Simulation summary

Within PET-OMat-S (machine-learned potential), trigonal Al3As2GaN2 (No. 156) (remark: without LO-TO splitting) is found to have an ω_max(Γ) of 662 cm^-1.

tetragonal AsNb (No. 109) ((100) biaxial strain, ε = +2.4%) was studied in PBEsol, where its elastic strain energy equals 14.28 meV atom⁻¹ and its mean in-plane stress σ∥ (positive = tensile) equals 5.666 GPa.

Within PBEsol, tetragonal AgKMgTe2 (No. 119) is found to have an average volume per atom of 29.7 Å³/atom.

Within r²SCAN+SOC, BaZnIn (C2/m) is found to have an average volume per atom of 29.3 Å³/atom.

Within r²SCAN+D3(BJ), tetragonal AsSnTe2Ti2 (No. 115) is found to have a DOS within ~0.4 eV of EF of 0.581 states/eV per atom and a highest phonon frequency at q = 0 for the cell used in the calculation of 262.9 cm^-1.

Within HISS+SOC, Cd3In2GaP3Se3 (Cm) (at 3 GPa) is found to have a calculated minimum direct band gap of 2.021 eV.

tetragonal AlNb4Ru3 (No. 123) was studied in HISS, where its calculated bandgap energy equals 0.00 eV.

rhombohedral ordered InAs0.75Sb0.25 (No. 160) was studied in HSE06, where its average volume per atom equals 30.1 Å³/atom.

Within HSE06, tetragonal Co2GaLiS4 (No. 121) (remark: without LO-TO splitting) is found to have an ω_max(Γ) of 386 cm^-1.

tetragonal Fe2Hf3Ni (No. 123) (+2% axial strain in the [100] direction) was studied in MACE-MPA-0 (machine-learned potential), where its lowest zone-centre optic mode frequency (negative when imaginary) equals 55.01 cm^-1.

cubic AsLiRhY (No. 216) (fixed LiYRhSb cell) was studied in HSE06, where its calculated bandgap energy equals 0.00 eV.

rhombohedral Br6LuNa3 (No. 146) was studied in r²SCAN (remark: without LO-TO splitting), where its ω_max(Γ) equals 173 cm^-1.

Within rMS-RPBEl, trigonal Al2BaMoO9Sr2 (No. 164) is found to have an average volume per atom of 12.0 Å³/atom.

Within r²SCAN, rhombohedral AlAs4Ga4P (No. 160) ((0001) biaxial strain, ε = -0.75%) is found to have a calculated bandgap energy of 1.28 eV.

Within HSE06, rhombohedral AgAsSe2 (No. 160) (fixed NaAsSe2 cell) is found to have a calculated minimum direct band gap of 1.001 eV. Experimentally, unstrained AgAsSe2 (rocksalt (B1), Fm-3m) has a band gap of 0.9 eV.

cubic AcClS (No. 216) ((111) biaxial strain, ε = +0.5%) was studied in PBEsol, where its lowest zone-centre optic mode frequency (negative when imaginary) equals 156.1 cm^-1, its ε∞ (isotropic average) equals 4.849, its orientationally averaged refractive index in the long-wavelength limit equals 2.202 and its linear birefringence (e-ray index minus o-ray index) equals -0.001.

Within PBEsol, BaZnCuSi (R3m) is found to have a B0 of 58 GPa.

chalcopyrite GeP2Zn (No. 122) was studied in HSEsol+SOC, where its lowest zone-centre optic mode frequency (negative when imaginary) equals 99.94 cm^-1.

Within r²SCAN+rVV10, monoclinic BeMn4Se2Te3 (No. 8) (remark: not the ground state) is found to have a net magnetic moment μ of 2.00 μB/atom.

Within PBEsol+DMFT, orthorhombic Co4Ga2InMn (No. 47) is found to have a maximum long-time d-shell magnetic moment in the paramagnetic phase of 3.284 Bohr magnetons and a max. instantaneous d moment of 3.497 Bohr magnetons.

rhombohedral CaLi2Na2P2 (No. 166) was studied in HSE06, where its calculated bandgap energy equals 1.94 eV.

Within PBEsol, CuGaCl4 (I-4) is found to have a B0 of 8 GPa.

GaNbO4 (I-4) was studied in LDA+U, where its calculated minimum direct band gap equals 4.978 eV.

Within r²SCAN, O4SiZn2-III is found to have an average volume per atom of 12.4 Å³/atom. As measured, O4SiZn2 (R-3) has a volume of 12.42 Å³/atom (diffraction).

tetragonal AsBaHMg (No. 129) was studied in r²SCAN, where its elastic stiffness c33 equals 46.35 GPa, its elastic stiffness c44 equals 29.25 GPa, its Poisson's ratio νH in the Hill approximation equals 0.219, its isotropic aggregate VP equals 4.223 km s⁻¹, its transverse wave speed cT in a polycrystalline solid equals 2.532 km s⁻¹ and its ΘD (elastic) equals 292.6 K.

trigonal C4Mo2SiTi (No. 156) was studied in SevenNet-l3i5 (machine-learned potential) (remark: doubtful: it relaxed to a cell whose proportions differ from the given one's by over 8%), where its lowest zone-centre optic mode frequency (negative when imaginary) equals 84.32 cm^-1.

Within PBEsol, rocksalt CTi (No. 225) is found to have a B0 of 267 GPa. When it is measured, the bulk modulus is 242 GPa (cubic, polycrystal, 293 K).

rocksalt CaO (No. 225) (-0.8% axial strain in the [110] direction) was studied in LDA, where its lowest zone-centre optic mode frequency (negative when imaginary) equals 285.6 cm^-1, its ε∞ (isotropic average) equals 3.883 and its orientationally averaged refractive index in the long-wavelength limit equals 1.971. Measurements on unstrained CaO (Fm-3m) find an electronic permittivity of 3.27. Measurements on unstrained CaO (lime, Fm-3m) find a refractive index of 1.838 (at 589 nm).

Sr2OTe (P4/nmm) (on the lattice of Ba2OTe) was studied in HSE06, where its calculated minimum direct band gap equals 2.877 eV.

Within PBEsol, TiTaNbAl5 (P4/mmm) is found to have a B0 of 132 GPa.

monoclinic IrN2 (No. 14) ((010) biaxial strain, ε = +1.2%) was studied in PBEsol, where its lowest zone-centre optic mode frequency (negative when imaginary) equals 172.1 cm^-1.

trigonal Ag2KRbTe2 (No. 164) was studied in PBEsol, where its ΔEf equals -0.61 eV per atom.